{"compound": "FeCoSb2PS", "space_group": "Pm", "system": "1 + 1 superlattice", "method": "PBEsol", "volume [Å³/atom]": 16.2}
{"compound": "AgAuYTlO₄", "space_group": "P3m1", "system": "superlattice with 1/1 periodicity", "method": "SevenNet-0 (machine-learned potential)", "volume [Å³/atom]": 17.2}
{"compound": "Cd₃STe₂", "space_group": "Imm2", "method": "Stillinger-Weber (force field)", "volume [Å³/atom]": 30.7}
{"compound": "NbMoSe₂S₂", "space_group": "Cm", "system": "superlattice with 1/1 periodicity", "method": "GFN1-xTB (tight binding)", "volume [Å³/atom]": 17.1}
{"compound": "Cr", "space_group": "Im3̄m", "method": "PBEsol", "volume [Å³/atom]": 11.1, "lab value": "volume 11.99 Å³/atom (diffraction)"}
{"compound": "ordered HgSe₀.₅S₀.₅", "space_group": "P3m1", "method": "PBE", "volume [Å³/atom]": 28.9}
{"compound": "MnPtTe₂", "space_group": "Pmma", "method": "PBEsol", "volume [Å³/atom]": 20.6}
{"compound": "matlockite-type BaFI", "space_group": "P4/nmm", "method": "MACE-MPA-0 (machine-learned potential)", "volume [Å³/atom]": 30.6, "lab value": "volume 28.74 Å³/atom (diffraction)"}
{"compound": "ordered In₀.₅Ga₀.₅P₀.₅As₀.₅", "space_group": "Pmm2", "system": "superlattice with 3/3 periodicity", "method": "r²SCAN", "volume [Å³/atom]": 24.2}
{"compound": "ordered LiTa₀.₅Nb₀.₅O₃", "space_group": "R3", "system": "superlattice with 1/1 periodicity", "method": "PBEsol", "volume [Å³/atom]": 10.5}
{"compound": "zinc-blende InSb", "space_group": "F-43m", "method": "optB86b-vdW", "volume [Å³/atom]": 35.6, "lab value": "volume 33.85 Å³/atom (diffraction)"}
{"compound": "YScAlInN₄", "space_group": "Cm", "system": "superlattice with 1/1 periodicity", "method": "r²SCAN", "volume [Å³/atom]": 12.1}
{"compound": "ordered NiP₀.₅As₀.₅", "space_group": "P6̄m2", "method": "PBEsol", "volume [Å³/atom]": 13.0}
{"compound": "hcp Lu", "method": "r²SCAN+rVV10", "volume [Å³/atom]": 28.7, "lab value": "volume 29.50 Å³/atom (diffraction)"}
{"compound": "La₂Y₂SbBi₃", "space_group": "P4/mmm", "system": "superlattice with 1/1 periodicity", "method": "PET-OMAD-S+D3(BJ) (machine-learned potential)", "volume [Å³/atom]": 31.3}
{"compound": "In₂Ga₄AsPSb₄", "space_group": "P3m1", "system": "superlattice with 2/2 periodicity", "method": "PBEsol", "volume [Å³/atom]": 28.0}